First-principles data

formula  space group  case  observed  method  remark  V/N [Å³ per atom]
monoclinic ordered MgS0.5Se0.5  No. 8  -  -  PET-OMAD-S (machine-learned potential)  -  24.3
orthorhombic TbNi4Si (terbium nickel silicide)  No. 65  -  -  PET-OMat-S (machine-learned potential)  -  13.6
tetragonal CdCoF4 (cadmium cobalt fluoride)  No. 88  -  -  PBE+U  -  12.9
zinc-blende CuCl  F-43m  +0.75% biaxial strain in the (110) plane  unstrained CuCl (F-43m): volume = 19.90 Å³/atom (diffraction)  PBE  -  20.1
delafossite TaAgN2  -  -  -  PBE  -  13.7
tetragonal BaPd2As2 (barium palladium arsenide)  No. 123  -  -  MACE-MPA-0 (machine-learned potential)  doubtful: it relaxed to a cell whose proportions differ from the given one's by over 8%  22.6
triclinic ordered Mg0.625Zn0.375Se0.75Te0.25  No. 1  P1 ordering, 54% unlike pairs  -  PET-MAD-S 1.6+D3(BJ) (machine-learned potential)  -  26.1
SnSiO4  P21/c  at 5 GPa  -  PET-OMAD-S+D3(BJ) (machine-learned potential)  -  9.5
2H-tungsten diselenide  No. 194  (0001) in-plane biaxial strain of -3.6%  unstrained WSe2 (P63/mmc): volume = 20.15 Å³/atom (diffraction)  LDA  -  18.4
Ba3Ag2  R-3  -1% uniaxial strain along [11-20]  -  MACE-MPA-0 (machine-learned potential)  -  41.4
orthorhombic ordered GeS0.5Se0.5  No. 31  -  -  rev-vdW-DF2  -  22.2
tetragonal Ti-V-Nb-Co compound TiVNbCo9  No. 99  -  -  MACE-MPA-0 (machine-learned potential)  -  11.6
monoclinic Ge9Si2C5  No. 6  pressure: 4 GPa  -  PET-MAD-S 1.6 (machine-learned potential)  -  15.7
monoclinic Mn-Fe compound MnFe2  No. 12  -2.4% uniaxial strain parallel to [001]  -  MEAM (force field)  doubtful  11.9
monoclinic PtP2SnSe6  No. 5  +1% uniaxial strain parallel to [001]  -  rev-vdW-DF2  -  26.3
tetragonal Ba2Zr2Co3O8 (barium zirconium cobalt oxide)  No. 139  -  -  PBEsol  -  13.4